Computed values

Q: What does HSE06 give for Y2VIr3 (space group R-3m)?
A: The E_form is -0.93 eV atom⁻¹.

Task: estimate the r²SCAN result for MgLaY (space group I4mm, #107).
Answer: mean carrier speed at the Fermi energy 2.057 10⁵ m/s, direction-averaged Drude plasma frequency 2.392 eV, free-carrier plasma energy in the ab plane 2.712 eV, c-axis Drude plasma frequency 1.567 eV, directionally averaged resistivity–mean free path product 20.25 10⁻¹⁶ Ω m² and resistivity–mean free path product in the basal plane 16.05 10⁻¹⁶ Ω m²

Q: What does HSE06 give for CaPtPb2O6 (space group Cmmm) (remark: without LO-TO splitting)?
A: The highest Γ-point phonon frequency is 654 cm^-1.

Q: What does r²SCAN give for MgScNO (space group Pmma)?
A: The calculated band-gap energy is 2.39 eV.

Task: estimate the optB86b-vdW result for BSi2As (space group I-42d) (+1.5% biaxial strain in the (001) plane) (remark: without LO-TO splitting).
Answer: highest Γ-point phonon frequency 711 cm^-1

Q: What does HISS give for ZrCo3Si2 (space group P6/mmm, #191)?
A: The calculated band-gap energy is 0.00 eV.

Task: estimate the B3LYP result for MgK2ZnH4F2 (space group I4/mmm, #139).
Answer: V/N 13.2 Å³/atom

Task: estimate the r2SCAN+SOC result for CdInPSe (space group R3m, #160).
Answer: V/N 27.1 Å³/atom

Task: estimate the optB86b-vdW result for KInSe (space group Cmcm, #63).
Answer: V/N 28.8 Å³/atom

Task: estimate the SCAN+rVV10 result for Hf2InN2 (space group P2/m, #10).
Answer: V/N 16.1 Å³/atom

Q: What does TM give for TaNbSi2C4 (space group P3m1, #156) (-3% biaxial strain in the (10-10) plane)?
A: The V/N is 11.6 Å³/atom.

Task: estimate the r2SCAN+SOC result for YTi3Al8 (space group R3m, #160).
Answer: V/N 17.0 Å³/atom

Q: What does r²SCAN give for TlBr2I (space group P6_3/mmc, #194) (remark: without LO-TO splitting)?
A: The highest Γ-point phonon frequency is 201 cm^-1.

Task: estimate the r2SCAN+D3(BJ) result for ordered BCl1.5I1.5 (space group Pm, #6) (remark: doubtful).
Answer: directionally averaged hole effective mass (harmonic mean) 2.555 mₑ

Q: What does GGA-PBEsol give for WTaNb2C2 (space group P3m1, #156)?
A: The minimum optical phonon frequency ω_min at the Γ point (imaginary modes negative) is 76.71 cm^-1, the phonon-limited basal-plane resistivity at 300 K is 20.49 μΩ-cm, the phonon contribution to the c-axis resistivity at 300 K is 18.93 μΩ-cm, the electron-phonon coupling constant λ is 0.369 and the 300 K electron mean free path is 8.221 nm.

Q: What does r²SCAN give for Ga2In2TeS3Se2 (space group P1, #1)?
A: The minimum optical phonon frequency ω_min at the Γ point (imaginary modes negative) is 44.33 cm^-1.

Q: What does rev-vdW-DF2 give for LaTiPt2Ge2 (space group P-3m1, #164) (on the lattice of LaScPt2Ge2)?
A: The mean density of states in a window of roughly ±0.2 eV centred on EF is 0.715 states/eV per atom.

Task: estimate the PET-OMAD-S (machine-learned potential) result for half-Heusler LuNiSb (space group F-43m, #216) (at 2 GPa).
Answer: V/N 19.5 Å³/atom
Experiment gives LuNiSb (F-43m) at ambient pressure a volume of 20.04 Å³/atom (diffraction).

Q: What does r2SCAN+SOC give for HfInSe2 (space group R-3m, #166)?
A: The mean density of states in a window of roughly ±0.2 eV centred on EF is 0.421 states/eV per atom and the mean carrier speed at the Fermi energy is 5.752 10⁵ m/s.

Q: What does HSE06 give for ordered Ga0.5Al0.5Sb (space group P2_1/m, #11) (remark: doubtful)?
A: The electron effective mass is 0.20 mₑ.

Q: What does r²SCAN give for AgNaSn2F6 (space group R3, #146)?
A: The electron effective mass is 0.75 mₑ.

Task: estimate the GGA-PBEsol result for YPt2Au3 (space group Imm2, #44).
Answer: E_form -0.60 eV atom⁻¹

Q: What does M11 give for Li2CaMgBr4Cl2 (space group P1, #1)?
A: The calculated minimum direct band gap is 10.68 eV.

Task: estimate the PET-MAD-S 1.6 (machine-learned potential) result for K2Na2HgAs2 (space group R-3m, #166).
Answer: elastic tensor component C11 30.80 GPa, elastic tensor component C12 8.47 GPa, elastic tensor component C13 10.41 GPa, elastic tensor component C33 41.25 GPa and elastic tensor component C44 0.18 GPa